## TiV2NbO8 (Pm), +3% [001] uniaxial strain
PET-OMat-S (machine-learned potential) results
remark: doubtful: it relaxed to a cell whose proportions differ from the given one's by over 8%
average volume per atom: 18.0 Å³/atom

## B4N3P (R-3m)
PET-MAD-S 1.6+D3(BJ) (machine-learned potential) results
average volume per atom: 11.4 Å³/atom

## GeSi2 (P3m1), -0.8% equibiaxial strain in (11-20)
Tersoff (force field) results
average volume per atom: 20.6 Å³/atom

## NbVO5 (Pmn2_1), -1% [010] uniaxial strain
PET-OMat-S (machine-learned potential) results
average volume per atom: 13.7 Å³/atom

## NbCrCN (P3m1), +1% biaxial strain in the (11-20) plane
GGA-PBEsol results
average volume per atom: 9.6 Å³/atom

## CSiO4 (I41md), +2.4% uniaxial strain along [110]
r²SCAN results
average volume per atom: 9.5 Å³/atom

## chromium(II) bromide (CrBr2) (C2/m), at 1.5 gigapascals
LDA results
remark: not the ground state; doubtful: it relaxed to a cell whose proportions differ from the given one's by over 8%
average volume per atom: 22.5 Å³/atom

## KYCo2O6 (P4/mmm)
GGA-PBEsol results
average volume per atom: 10.4 Å³/atom

## HfTiCSi (R3m), +4.5% biaxial strain in the (0001) plane
GGA-PBE results
average volume per atom: 15.2 Å³/atom

## MnCoNi (P3m1)
MEAM (force field) results
average volume per atom: 11.4 Å³/atom

## R-phase bismuth ferrite, +2.4% equibiaxial strain in (0001)
MACE-MPA-0 (machine-learned potential) results
average volume per atom: 13.6 Å³/atom
measured: unstrained BiFeO3 (R3c): volume = 12.46 Å³/atom (298 K, diffraction)

## Sb2FeGaO6 (R3), -3% biaxial strain in the (0001) plane
PET-OMat-S (machine-learned potential) results
average volume per atom: 12.6 Å³/atom

## VTa2NbN4 (P3m1), at 1.5 gigapascals
PET-OMAD-S (machine-learned potential) results
average volume per atom: 12.1 Å³/atom

## Cd2OTe (P3m1), at 4 gigapascals
PET-OMat-S (machine-learned potential) results
average volume per atom: 23.6 Å³/atom

## CuIn5S4Se4 (Cmm2)
PET-OMat-S+D3(BJ) (machine-learned potential) results
average volume per atom: 25.8 Å³/atom

## Ti4PtSi3 (Pm), +3% uniaxial strain along [001]
SevenNet-l3i5 (machine-learned potential) results
average volume per atom: 15.9 Å³/atom

## hexagonal antiperovskite NaBa3N, -2% equibiaxial strain in (10-10)
PET-OMat-S (machine-learned potential) results
average volume per atom: 42.6 Å³/atom

## Si2GeN4 (P1), +1% [010] uniaxial strain
GFN1-xTB (tight binding) results
average volume per atom: 11.9 Å³/atom

## Si2GeSn (R3m), -1.2% equibiaxial strain in (0001)
GGA-PBEsol results
average volume per atom: 23.5 Å³/atom

## Pd4GeSi3 (R3)
GGA-PBEsol results
average volume per atom: 14.4 Å³/atom

## TaVN2 (P3m1), -2% uniaxial strain along [0001]
r²SCAN results
average volume per atom: 11.3 Å³/atom

## KCu2Se2 (I4/mmm)
GGA-PBEsol results
average volume per atom: 20.7 Å³/atom
measured: KCu2Se2 (Fmmm): volume = 21.91 Å³/atom (diffraction)

## calcium cyanamide (CaCN2) (R-3m), +1.2% [11-20] uniaxial strain
GGA-PBE results
average volume per atom: 15.0 Å³/atom
measured: unstrained CaCN2 (R-3m): volume = 14.54 Å³/atom (diffraction)

## BaVSb2 (I4/mmm)
GGA-PBEsol results
average volume per atom: 28.2 Å³/atom